{"compound": "ordered W4Cd0.5Zn0.5", "space_group": "C2/m, #12", "method": "r²SCAN", "theoretical density [g/cm3]": 16.87, "decomposition energy ΔE_d (compound minus competing phases) [meV/atom]": 59, "cohesive energy [eV per atom]": 6.57, "density of states at the Fermi level [per eV per atom]": 0.34}
{"compound": "Cu7Hf16N16Se12", "space_group": "R3m", "method": "r²SCAN", "net spin moment [μ_B/atom]": 0.00}
{"compound": "BaSi2O5", "space_group": "P21/c, #14", "system": "(010) facet", "method": "r²SCAN", "E_vac − E_VBM [eV]": 4.95}
{"compound": "KDyTe2 (potassium dysprosium telluride)", "space_group": "R-3m, #166", "method": "HSE06", "remark": "4f levels left out", "calculated E_g [eV]": 1.91}
{"compound": "AgTaF6", "space_group": "P42/mcm", "method": "r²SCAN", "shear modulus μ [GPa]": 4, "elastic modulus (E) [GPa]": 12}
{"compound": "BeSiAs2", "space_group": "P-4m2", "system": "(112) surface", "method": "r²SCAN", "E_vac − E_VBM [eV]": 5.39}
{"compound": "intermetallic Li2Ti4Cu3", "space_group": "I4/mmm, #139", "method": "r2SCAN+rVV10", "shear modulus μ [GPa]": 33, "elastic modulus (E) [GPa]": 83}
{"compound": "La3NbO7 (lanthanum niobium oxide)", "space_group": "Pnma, #62", "experimental value": "volume 14.94 Å³/atom (diffraction)", "method": "HSE06", "cell volume per atom [Å³/atom]": 15.1}